We ran r2SCAN on the (041) surface of Ti2Be2Ga (space group Cmmm) and found that its surface energy is 2.2 J/m2.
When NbCuK2Se4 (space group Fddd) is calculated with r2SCAN+rVV10, the theoretical band gap is 1.9 eV.
In the lab, K2TeS3 (P21/c) shows a highest zone-centre phonon of 371 cm⁻¹ (far-infrared spectroscopy). When potassium thiotellurite (space group P2_1/c) is calculated with a learned potential, harmonic, on a structure that the potential relaxed and DFT didn't, the lowest optical phonon at Γ (negative if imaginary) by a learned potential is 32 cm⁻¹, the highest phonon at Γ without the LO shift by a learned potential is 380 cm⁻¹, the lowest phonon among the waves that double the cell (negative if imaginary) by a learned potential is 20 cm⁻¹, the most imaginary phonon (negative, or 0 if there is none) by a learned potential is 0 cm⁻¹, the top of the phonon spectrum by a learned potential is 386 cm⁻¹ and the mean phonon frequency by a learned potential is 163 cm⁻¹.
When wurtzite-derived cadmium germanium nitride (start: HSE06) is calculated with G0W0 from HSE06 with spin-orbit coupling, the theoretical band gap is 2.6 eV.
When the Bi2Au2Cs (0 1 3) surface (space group P2_1/m) is calculated with r2SCAN+rVV10, the surface energy is 0.5 J/m2.
We ran r2SCAN+rVV10, against HSE06's band edges on P-site Ge (Ge_P) in ZB indium phosphide and found that its defect's acceptor level, above the valence-band top is 0.24 eV, its defect's deepest level, from the nearer band edge is 0.24 eV, its peak of the defect's emission is 1.07 eV and its defect's classical barrier to capture is 2.65 eV.
We ran r2SCANh on Nb12Bi3TmO36 (space group Cm) (non-spin-polarized) (remark: 4f levels left out) and found that its theoretical band gap is 3.5 eV.
We ran HSE06 on Mn16AuCr7O32 (space group P-1) (remark: the magnetic order is undecided) and found that its net magnetic moment is 0.1 μB/atom.
In the lab, Al4SiC4 (P63mc) shows a smallest direct gap of 3.2 eV (hexagonal wurtzite-type Al4SiC4, phase modulated spectroscopic ellipsometry) and a density of 3.03 g/cm³ (hexagonal). We ran r2SCANh on Al4SiC4 (space group P63mc) and found that its theoretical least direct gap is 2.74 eV, its density is 3.05 g/cm³ and its energy above competing phases is 52 meV/atom.
When Ga2SiSe (space group I-42d) is calculated with r2SCAN, the volume is 23 Å³/atom.
When the PdNb3 (3 2 1) surface (space group Pm-3n) is calculated with r2SCAN, the surface energy is 2.5 J/m2.
When Pr3AsBr3 (space group I4_132) is calculated with r2SCAN+rVV10, the density is 5.73 g/cm³, the energy above competing phases is -16 meV/atom and the states at Fermi level is 0.39 per eV per atom.